First-principles data

## WNbSi4 in Amm2, -1.2% (010) biaxial strain
PBE results
DOS within ~0.2 eV of E_F: 0.580 states/eV per atom
average of the two in-plane principal stresses (tension taken as positive): -3.938 GPa

## SrSnHf2O6 in P4/mmm
PBE results
remark: doubtful
average electron effective mass: 0.85 mₑ

## ordered Hg0.8Mg0.2Se0.2Te0.8 in R3m
PET-OMAD-S (machine-learned potential) results
bulk modulus B_0: 42 GPa

## VN (vanadium mononitride) in F-43m
r²SCAN results
mean atomic volume: 10.7 A^3/atom
expt.: VN (Fm-3m): volume = 8.82 Å³/atom (293 K, diffraction)